Calculated properties

LaGaSi (space group C2/m) by HSE06 => volume 22.1 Å³ per atom
PbZn4SSe4 (space group R3m) by HSE12s => volume 25.0 Å³ per atom
eta-AuSn4 (space group Ccce), -1.6% uniaxial strain along [001] by PBEsol => volume 24.8 Å³ per atom [expt.: unstrained AuSn4 (Aea2): volume = 24.84 Å³/atom (diffraction)]
AgNCO (space group Cmcm), -2% biaxial strain in the (100) plane by LDA (remark: doubtful: it relaxed to a cell whose proportions differ from the given one's by over 8%) => volume 13.5 Å³ per atom
Sr-Mg-In compound SrMg6In2 (space group P4/mmm) by r²SCAN => volume 25.7 Å³ per atom
shirokshinite (KNaMg2Si4O10F2), -1.5% uniaxial strain along [100] by PBEsol => volume 12.1 Å³ per atom [expt.: unstrained KNaMg2Si4O10F2 (C2/m): volume = 12.02 Å³/atom (diffraction)]
La2Rh (space group Pnnm) by HSE06 => volume 33.1 Å³ per atom
Sr-Ni-Zn-Al compound SrNiZnAl2 (space group I4mm) by HSE06 => volume 19.6 Å³ per atom
FrCsAt2 (space group P4/mmm), -0.8% biaxial strain in the (001) plane by PET-MAD-S 1.6 (machine-learned potential) => volume 57.9 Å³ per atom
Hg3STe2 (space group Imm2) by BEEF-vdW => volume 34.6 Å³ per atom
Mg-La-Y-Al compound MgLaYAl (space group F-43m) by MACE-MPA-0 (machine-learned potential) => volume 27.0 Å³ per atom
Ag2HgGeS2Te2 (space group C2) by LDA => volume 25.7 Å³ per atom